First-principles data

ReCl2Br2 in Immm, Se substituting for Cl, 1 in 12
functional: TASK
calculated HOMO-LUMO gap: 0.215 eV

Pt<sub>2</sub>LaB in #153
functional: r2SCAN meta-GGA
unit cell dimension a: 5.552 Å
cell parameter along the c axis: 7.983 Å

Ta<sub>2</sub>LiKO<sub>6</sub> in #146
functional: DFT (PBEsol)
remark: doubtful: the cell and its end members may not have kept one structure
energy of mixing ΔE<sub>mix</sub> (reference states: LiTaO<sub>3</sub> and KTaO<sub>3</sub>, both in space group R3c): 54.39 meV per atom

In<sub>2</sub>S<sub>3</sub> in #167
functional: HSE06 hybrid DFT
calculated largest energy gap near the Fermi level: 1.469 eV
calculated HOMO-LUMO gap: 1.469 eV
observed: In2S3 (I41/amd): band gap 2.12 eV (powder, optical characterisation)

Cd<sub>3</sub>Mg<sub>2</sub>S<sub>5</sub>(100) slab in #44, 8.1 Å thick layer
functional: HISS+SOC
calculated direct gap E<sub>g</sub>,dir: 3.745 eV

NbTaAsP in #7, substitutional Ti impurity at the Ta site (site 1 of 2), sublattice concentration 1/8
functional: HSE06 hybrid DFT
calculated HOMO-LUMO gap: 0.000 eV

Al<sub>2</sub>Cu<sub>2</sub>STe<sub>3</sub> in #5, substitutional Cl impurity at the S site, sublattice concentration 1/4
functional: HLE16
largest atomic spin magnetic moment: 0.159 μ_B

TiZr<sub>3</sub>O<sub>8</sub> in #215, substitutional N impurity at the O site (4-fold site), doped with 6.25% nitrogen
functional: r2SCAN meta-GGA
unit cell dimension a: 5.090 Å
average distance from the impurity site to its closest neighbour: 1.880 Å
volume change per atom: 0.707 %

FeMn<sub>7</sub> in #225, neutral Mn vacancy (next to 12 Mn), supercell size: 32 atoms
functional: DFT (PBEsol)
average outward displacement of the defect's nearest neighbors: -0.073 Å
displacement d<sub>max</sub> of the most displaced host atom: 0.073 Å

H2MoO3Cl2 in Pmn21
functional: HSE06 hybrid DFT
calculated largest energy gap near the Fermi level: 3.390 eV
calculated HOMO-LUMO gap: 3.390 eV

NaHCN<sub>2</sub> in #57, substitutional P impurity at the N site (4-fold site), doped with 6.25% phosphorus
functional: DFT (PBEsol)
remark: doubtful
lattice constant b: 10.48 Å

Ti<sub>2</sub>UO<sub>6</sub>(010) slab in #12, 5.6 Å thick layer
functional: DFT (PBEsol)
electron affinity (EA): 3.56 eV

Sn<sub>3</sub>Au<sub>3</sub>Sr in #59
functional: TM
near-Fermi-level density of states (DOS, window half-width ≈ 0.4 eV): 0.331 states/eV per atom

HgZnMg<sub>6</sub>Se<sub>6</sub>Te<sub>2</sub> in #8
functional: DFT-LDA
average electron effective mass: 0.13 m₀

WMoAgLaO<sub>8</sub> in #82
functional: DFT-LDA
hole effective mass m<sub>h</sub>* harmonically averaged over directions: 5.725 m₀

AlFe in #221, substitutional Hg impurity at the Al site, doped with 12.5% mercury
functional: MS0
cell spin magnetic moment: 17.14 μ_B
largest atomic spin magnetic moment: 2.270 μ_B